First-principles data

* MnPtGa in P63/mmc, -2.4% biaxial strain in the (0001) plane, other dimensions held: PBE magnetization M 1.05 μ_B/atom; vs measured: unstrained MnPtGa (P63/mmc): saturation moment per atom 1.1 μB (single crystal, 2 K, SQUID-VSM magnetometry)
* Sc2BiFeO6 in Cm, +2% biaxial strain in the (001) plane: PBE magnetization M 0.50 μ_B/atom
* L12-ordered Fe3Pd, at 3 GPa, started as P4/mmm: RPBE magnetization M 2.10 μ_B/atom
* spinel cobalt(II,III) oxide, -2.25% biaxial strain in the (111) plane, other dimensions held: PBEsol (remark: not the ground state) magnetization M 0.43 μ_B/atom
* bismuth ferrite (BiFeO3) in R3c, at 5 GPa: WC magnetization M 0.00 μ_B/atom; vs measured: BiFeO3 (perovskite): saturation moment per atom 0.01 μB (in a saturating field, 5 K, weak ferromagnetism of canted antiferromagnet, epitaxial film, SQUID magnetometry)
* vanadium monoxide (VO) in I-4m2, on the lattice of FeO: r2SCAN+rVV10 magnetization M 0.00 μ_B/atom
* Co10Pt5Ni in Pm: RPBE magnetization M 1.28 μ_B/atom
* Cu3Fe3MoO8 in R-3m: PBE+U magnetization M 0.86 μ_B/atom
* Mn2ZrTiO6 in R3: HSE06 (remark: not the ground state) magnetization M 1.00 μ_B/atom
* MnB2 in P6/mmm, +1.6% biaxial strain in the (0001) plane, other dimensions held: r2SCAN magnetization M 0.00 μ_B/atom; vs measured: unstrained MnB2 (AlB2 type, P6/mmm): saturation moment per atom 0.0633 μB
* RhCo in P3m1: r2SCAN (remark: not the ground state) magnetization M 1.32 μ_B/atom
* ferrous chloride (FeCl2) in R-3m, +1.5% biaxial strain in the (0001) plane: r2SCAN magnetization M 1.33 μ_B/atom; vs measured: unstrained FeCl2 (R-3m): saturation moment per atom 1.467 μB (single crystal, in a saturating field, 4.2 K, saturation magnetisation above the metamagnetic transition)
* WMoCo6 in P-6m2, at 10 GPa: PBE magnetization M 0.22 μ_B/atom
* CaMn2As2 in P-3m1: rSCAN magnetization M 0.00 μ_B/atom
* ZnFeCoO4 in P4122: r2SCAN magnetization M 0.00 μ_B/atom
* W2NbReS8 in P3m1: rev-vdW-DF2 magnetization M 0.01 μ_B/atom
* Fe5Si3 in P63/mcm, -3.6% biaxial strain in the (0001) plane, other dimensions held: PBEsol magnetization M 0.76 μ_B/atom; vs measured: unstrained Fe5Si3 (D8_8 (Mn5Si3 type), P63/mcm): saturation moment per atom 0.606 μB (0 K)
* MoSn2S6 in C2/m: LDA (VWN) magnetization M 0.00 μ_B/atom
* CaNiCl5 in C2/c: PBEsol magnetization M 0.03 μ_B/atom
* rutile cobalt(II) fluoride, -3.6% biaxial strain in the (001) plane, other dimensions held: PBE+U magnetization M 0.00 μ_B/atom
* MnFeTe2 in P-3m1: r2SCAN+rVV10 magnetization M 1.26 μ_B/atom
* NbCoNiAl in P4mm: PBEsol magnetization M 0.00 μ_B/atom
* Sr3PdVO6 in R-3c: PBE+U magnetization M 0.00 μ_B/atom
* B2 CoTi in Pm-3m: SCAN magnetization M 0.45 μ_B/atom